Q: What does GGA-PBEsol give for GaAl3 in Cmmm?
A: The e-ph coupling constant is 0.572 and the electron mean free path λ (300 K) is 14.09 nm.

Q: What does GGA-PBEsol give for CuSn2 in C2/m (lattice fixed to that of AgSn2)?
A: The e-ph coupling constant is 1.178 and the electron mean free path λ (300 K) is 4.212 nm.

Task: estimate the GGA-PBEsol result for ScPdZn in Cmcm.
Answer: e-ph coupling constant 0.337 and electron mean free path λ (300 K) 7.955 nm

Task: estimate the r²SCAN result for V3Ag in Cmmm (lattice fixed to that of V3Zn).
Answer: e-ph coupling constant 0.630 and electron mean free path λ (300 K) 3.692 nm

Q: What does r²SCAN give for WMoRu3Ir3 in Amm2?
A: The e-ph coupling constant is 0.264 and the electron mean free path λ (300 K) is 13.26 nm.

Task: estimate the r²SCAN result for Nb2ZrC3 in Immm.
Answer: e-ph coupling constant 0.765 and electron mean free path λ (300 K) 4.127 nm

Q: What does GGA-PBEsol give for rock-salt tantalum carbide in Fm-3m (ε_[110] = +3%, uniaxial)?
A: The e-ph coupling constant is 0.821 and the electron mean free path λ (300 K) is 4.347 nm.
Measurements on unstrained TaC (rock salt, Fm-3m) find an electron–phonon coupling constant of 0.65 (powder, by McMillan's formula, specific heat and Tc with McMillan formula).

Q: What does r²SCAN give for ZrNi4Sn in F-43m (lattice fixed to that of ZrNi4Zn)?
A: The e-ph coupling constant is 0.375 and the electron mean free path λ (300 K) is 6.199 nm.

Q: What does GGA-PBEsol give for LiIrGa2 in Fm-3m?
A: The e-ph coupling constant is 0.813 and the electron mean free path λ (300 K) is 5.231 nm.
In experiments on it, the electron–phonon coupling constant is 0.57 (polycrystal, by McMillan's formula, inverted McMillan formula from Tc and the Debye temperature).

Q: What does r²SCAN give for TiAl2Si in Cmcm?
A: The e-ph coupling constant is 0.325 and the electron mean free path λ (300 K) is 6.917 nm.

Q: What does r²SCAN give for TiNb2Mo in F-43m?
A: The e-ph coupling constant is 1.569 and the electron mean free path λ (300 K) is 1.733 nm.
In the lab, TiNb2Mo (alloy, Im-3m) shows an electron–phonon coupling constant of 0.55 (by McMillan's formula, McMillan formula from Tc and Debye temperature).

Task: estimate the GGA-PBEsol result for RuAuZn2 in Fm-3m (lattice fixed to that of RuCuZn2).
Answer: e-ph coupling constant 0.078 and electron mean free path λ (300 K) 35.40 nm

Task: estimate the GGA-PBEsol result for V6WSn in Pm-3 (on the lattice of V6WGe).
Answer: e-ph coupling constant 0.333 and electron mean free path λ (300 K) 3.288 nm

Task: estimate the r²SCAN result for Zr2CuB2 in Cmmm (on the lattice of Ti2CuB2).
Answer: e-ph coupling constant 0.320 and electron mean free path λ (300 K) 9.532 nm

Task: estimate the GGA-PBEsol result for AgCuO2 in Pmmm.
Answer: e-ph coupling constant 0.653 and electron mean free path λ (300 K) 3.429 nm

Task: estimate the r²SCAN result for HfRuNiZn in Pmmm.
Answer: e-ph coupling constant 0.110 and electron mean free path λ (300 K) 23.96 nm